First-principles data

r2SCAN+rVV10 run on Rb3Bi2I6Br3 (space group P21/c) finished: V/N = 41.8 Å3/atom
r2SCAN+U run on Sr4CuFe3O12 (space group Im-3m) finished: V/N = 11.4 Å3/atom
r2SCAN+rVV10 run on SrPdGa3 (space group Cmcm) finished: V/N = 19.9 Å3/atom
DFT-r2SCAN run on Cr3GaC2 (space group P63/mmc), no spin finished: V/N = 10.2 Å3/atom
DFT-HSE06 run on Ra2MoO5 (space group P1) finished: V/N = 21.2 Å3/atom
HSE06+D3 run on CdGa2Se2S2 (space group C2) finished: V/N = 23.2 Å3/atom
DFT-r2SCAN run on Ba2AsO3N (space group Pnma) finished: V/N = 17.3 Å3/atom
DFT-r2SCAN run on BaMgO2 (space group P3121) finished: V/N = 17.0 Å3/atom
DFT-r2SCAN run on Fe2Co3Al (space group P-3m1) finished: V/N = 11.4 Å3/atom
DFT-PBEsol run on Fe7Ge3 (space group R-3m) finished: V/N = 11.2 Å3/atom
r2SCAN+rVV10 run on B33 ZrPt finished: V/N = 18.9 Å3/atom; vs expt.: ZrPt (Pm-3m): volume 18.13 Å³/atom (diffraction)
DFT-r2SCAN run on CaPdF4 (space group I4/mcm) finished: V/N = 13.4 Å3/atom
DFT-HSE06 run on Cu2ZnSnTe3Se (space group Cm) finished: V/N = 27.5 Å3/atom
r2SCAN+rVV10 run on Cs5Ga3Se7 (space group C2/m) finished: V/N = 35.3 Å3/atom; vs expt.: volume 35.97 Å³/atom (diffraction)
r2SCAN+rVV10 run on Ca4As2S (space group Fd-3m) finished: V/N = 31.1 Å3/atom
DFT-r2SCAN run on Cu2O (space group Pn-3m) finished: V/N = 12.8 Å3/atom; vs expt.: volume 12.97 Å³/atom (diffraction)